DFT results

## CaIr2 (Fd-3m), on the lattice of SrIr2
GGA-PBEsol results
remark: without LO-TO splitting
top optical phonon: 218 cm⁻¹

## Hg2SbBr (P3m1)
MACE-MPA-0 (machine-learned potential) results
remark: without LO-TO splitting
top optical phonon: 105 cm⁻¹

## NiZnGa2 (P-3m1), at p = 2 GPa
PET-MAD-S 1.6 (machine-learned potential) results
remark: without LO-TO splitting
top optical phonon: 298 cm⁻¹

## ZrVN2 (P-6m2)
GGA-PBE results
remark: without LO-TO splitting
top optical phonon: 644 cm⁻¹

## SnGe7 (Pmm2)
GGA-PBEsol results
remark: without LO-TO splitting
top optical phonon: 276 cm⁻¹
experiment: Ge0.875Sn0.125 (alloy, diamond cubic, biaxially strained, Fd-3m): highest zone-centre phonon = 291.1 cm⁻¹ (film, 300 K, Raman spectroscopy)

## Ba2InSbTe5 (Cmc21)
MACE-MPA-0 (machine-learned potential) results
remark: without LO-TO splitting
top optical phonon: 167 cm⁻¹

## Al4PSb3 (P-4m2)
SevenNet-0+D3(BJ) (machine-learned potential) results
remark: without LO-TO splitting
top optical phonon: 362 cm⁻¹

## rhombohedral lanthanum gallium oxide, biaxial ε_∥ = +0.75%, (0001) plane
GGA-PBEsol results
remark: without LO-TO splitting
top optical phonon: 681 cm⁻¹

## SnGe7Si4 (Cm)
PET-OMat-S (machine-learned potential) results
remark: without LO-TO splitting
top optical phonon: 438 cm⁻¹

## B1 hafnium monocarbide
RPBE results
remark: without LO-TO splitting
top optical phonon: 417 cm⁻¹

## Al2PAs (P-4m2)
GFN1-xTB (tight binding) results
remark: without LO-TO splitting
top optical phonon: 389 cm⁻¹

## cuprite dicopper oxide
SevenNet-0 (machine-learned potential) results
remark: without LO-TO splitting
top optical phonon: 570 cm⁻¹
experiment: highest zone-centre phonon = 605 cm⁻¹ (cuprite, single crystal, infrared reflectance with Kramers-Kronig transformation)

## ScInN2 (R-3m)
DFT-LDA results
remark: without LO-TO splitting
top optical phonon: 594 cm⁻¹

## GaSb2 (Pa-3)
optB88-vdW results
remark: without LO-TO splitting
top optical phonon: 194 cm⁻¹

## In2GaAs3 (I-4m2), +1.2% biaxial strain in the (001) plane
PET-OMat-S (machine-learned potential) results
remark: without LO-TO splitting
top optical phonon: 224 cm⁻¹

## Pb3CdSn2S6 (Cmmm)
MACE-MPA-0 (machine-learned potential) results
remark: without LO-TO splitting
top optical phonon: 223 cm⁻¹

## Al3As2Sb (Imm2)
GGA-PBEsol results
remark: without LO-TO splitting
top optical phonon: 350 cm⁻¹

## t-tellurium, +3% axial strain along [1-100] at fixed cross-section
PBE+D3 results
remark: without LO-TO splitting
top optical phonon: 137 cm⁻¹
experiment: unstrained Te (P3221): highest zone-centre phonon = 141 cm⁻¹ (Raman at room temperature)

## AlBAs2 (R3m)
DFT-LDA results
remark: without LO-TO splitting
top optical phonon: 639 cm⁻¹

## Sb3AsSe3 (R3m), with the lattice vectors of Tl3AsSe3
GGA-PBEsol results
remark: without LO-TO splitting
top optical phonon: 220 cm⁻¹

## Ga2AlAsSb2 (P3m1), +0.5% biaxial strain in the (0001) plane
GGA-PBEsol results
remark: without LO-TO splitting
top optical phonon: 350 cm⁻¹

## Sr3GaPO7 (P63mc)
MACE-MPA-0 (machine-learned potential) results
remark: without LO-TO splitting
top optical phonon: 1129 cm⁻¹

## manganese monosulfide (MnS) (Fm-3m)
GGA-PBEsol results
remark: not the ground state; without LO-TO splitting
top optical phonon: 261 cm⁻¹
experiment: highest zone-centre phonon = 185 cm⁻¹ (rock salt, infrared reflectance)

## CdZnSSe (P3m1)
PET-OMat-S (machine-learned potential) results
remark: without LO-TO splitting
top optical phonon: 278 cm⁻¹